Calculations on ordered Zr0.4Ti0.6 (R-3m) with EAM (force field) yield a lowest optical phonon at the zone centre (negative if imaginary) of 133.4 cm⁻¹. Calculations on Sc2O3 (scandium(III) oxide) (R-3m) (with the lattice vectors of V2O3) with DFT-PBEsol yield an elastic constant C11 of 58.58 GPa, an elastic constant C12 of -8.23 GPa, an elastic constant C13 of -4.32 GPa, an elastic constant C33 of 33.92 GPa and an elastic constant C44 of -14.77 GPa. Calculations on hcp cobalt ((0001)-plane biaxial strain: +1.6%, cell clamped out of plane) with DFT-r2SCAN (remark: without LO-TO splitting) yield a highest zone-center phonon frequency of 107 cm-1. Calculations on BaHf2O6Pb (P4/mmm) (-1.6% equibiaxial strain in (001)) with HSE06@PBE yield a calculated band gap of 4.84 eV. With MACE-MPA-0 (machine-learned potential), we obtain for MnO2Zn (P3m1) (uniaxial [1-100] strain of -0.8%) (remark: not the ground state) an energy relative to the unstrained cell of 0.225 meV/atom and a uniaxial stress, positive in tension of -0.677 GPa. With GFN1-xTB (tight binding), we obtain for h-BN (P63/mmc) (at 1 GPa) (remark: doubtful) a hole mass (harmonic mean over directions) of 1.204 m_e. Calculations on O6TeW (P4mm) with DFT (LDA) yield a calculated band gap of 0.63 eV. With PET-OMAD-S (machine-learned potential), we obtain for Ge2NiPd (P21/m) (+1% equibiaxial strain in (001)) an energy relative to the unstrained cell of 1.658 meV/atom and a mean in-plane stress, positive in tension of 1.756 GPa. Calculations on ordered InP0.5Sb0.5 (P3m1) with SCAN (remark: doubtful: it includes the strain energy of another functional's geometry) yield a formation energy of -0.18 eV/atom. With PET-OMat-S (machine-learned potential), we obtain for FeMn2Pt (Pmmm) (remark: not the ground state) a shear modulus (Hill average) of 131.1 GPa, a Young's modulus (Hill average) of 312.5 GPa, a Poisson's ratio (Hill average) of 0.192, a longitudinal speed of sound in a polycrystal of 5.229 km/s, a transverse speed of sound in a polycrystal of 3.230 km/s and an elastic Debye temperature of 464.4 K. With PET-OMat-S (machine-learned potential), we obtain for Hg3Sb (Pmmm) a shear modulus (Hill average) of 9.01 GPa, a Young's modulus (Hill average) of 24.62 GPa, a Poisson's ratio (Hill average) of 0.366, a longitudinal speed of sound in a polycrystal of 2.010 km/s, a transverse speed of sound in a polycrystal of 0.923 km/s and an elastic Debye temperature of 101.5 K. With PW91, we obtain for alpha-quartz-type carbon dioxide a calculated band gap of 5.97 eV. With r2SCAN+rVV10, we obtain for Ta2S5 (P2/m) (at 3 GPa) a calculated band gap of 0.00 eV. With DFT-PBE, we obtain for ordered SrHf0.5Zr0.5O3 (P4/mbm) (+1.2% equibiaxial strain in (001)) a volume of 14.3 Å³/atom. Calculations on ordered Ga0.75Al0.25As (Pm) (strained +3% in shear between [001] and [100]) with DFT (LDA) yield a mean electron effective mass of 0.06 m_e. Calculations on HfO2 (hafnium dioxide) (C2/m) with DFT-r2SCAN (remark: doubtful) yield a hole mass (harmonic mean over directions) of 4.344 m_e. With PBE+D3(BJ), we obtain for Mo3NbS8 (Pm) a volume of 17.8 Å³/atom. With DFT (LDA), we obtain for MoS6SnTi (Cm) a formation energy of -0.90 eV/atom. Calculations on AlNbRu2 (P4/mmm) with DFT-PBE yield a density of states within about 0.2 eV of the Fermi level of 0.312 states/eV per atom, a mean Fermi velocity of 4.394 10⁵ m/s, a shear modulus (Hill average) of 108.2 GPa, a Young's modulus (Hill average) of 279.1 GPa, an elastic constant C11 of 359.7 GPa and an elastic constant C12 of 151.0 GPa. With DFT-r2SCAN, we obtain for ordered W0.5Mo0.5SSe (Pm) (-3% equibiaxial strain in (001)) (remark: doubtful) a mean electron effective mass of 0.49 m_e. Calculations on CdZn3S4 (P-43m) with DFT-PBEsol yield a lowest optical phonon at the zone centre (negative if imaginary) of 68.07 cm⁻¹, a mean electronic relative permittivity of 6.173, a long-wavelength refractive index (mean over directions) of 2.485 and a birefringence (extraordinary less ordinary index) of 0.000. With PET-OMat-S (machine-learned potential), we obtain for AgCuAuSn (F-43m) a lowest optical phonon at the zone centre (negative if imaginary) of 78.34 cm⁻¹. With DFT-PBE, we obtain for Al2O8SbTa (Cm) a mean electron effective mass of 0.57 m_e. Calculations on Cd2Te3Zn (I-4m2) (uniaxial [001] strain of -1%) with bond-order (force field) yield an energy relative to the unstrained cell of 0.333 meV/atom and a uniaxial stress, positive in tension of -0.334 GPa. Calculations on calcite-type gallium borate ((10-10)-plane biaxial strain: +3%, cell clamped out of plane) with HSE06@PBE yield a calculated band gap of 5.31 eV. With DFT-PBEsol, we obtain for cubic lead titanium oxide (Pm-3m) (initialized in Pm-3m symmetry) a density of 8.354 g/cm³, a mean distance to the nearest neighbour of 2.122 Å, a lattice constant a of 3.920 Å and a shortest distance from Pb to another atom of 2.772 Å. Experiment gives it a = 3.961 Å (cubic perovskite). Experiment gives PbTiO3 (tetragonal, P4mm) a density of 7.94 g/cm³ (calculated from crystal structure). Calculations on Ge2HfN4 (Pm) with HSE06@PBE yield a calculated band gap of 2.51 eV. Calculations on Cu2PbGeS4 (I-4) (-1.2% biaxial strain in the (001) plane) with WC yield a mean electron effective mass of 0.45 m_e. Calculations on C54 titanium digermanide (-1.5% equibiaxial strain in (001)) with DFT-r2SCAN yield a lattice constant a of 4.969 Å, a lattice constant b of 8.493 Å, a lattice constant c of 8.798 Å, a density of 6.910 g/cm³, a mean distance to the nearest neighbour of 2.622 Å and a shortest distance from Ge to its first shell of neighbours of 2.622 Å. In the lab, TiGe2 (Fddd) shows a = 8.618, b = 5.037, c = 8.796 Å (powder XRD, on the paper's own axes). In the lab, unstrained TiGe2 (TiSi2 type, Fddd) shows a density of 6.69 g/cm³ (X-ray). With DFT-HSE06, we obtain for SnMgSSe (Pmm2) (on the lattice of PbMgSSe) a calculated band gap of 0.76 eV. With DFT (LDA), we obtain for V2CSi (R-3m) (+2.25% biaxial strain in the (0001) plane) a mean Fermi velocity of 2.957 10⁵ m/s. Calculations on Al2Ga3InP6 (Cm) (+2.4% equibiaxial strain in (100)) with GFN1-xTB (tight binding) yield a volume of 23.3 Å³/atom.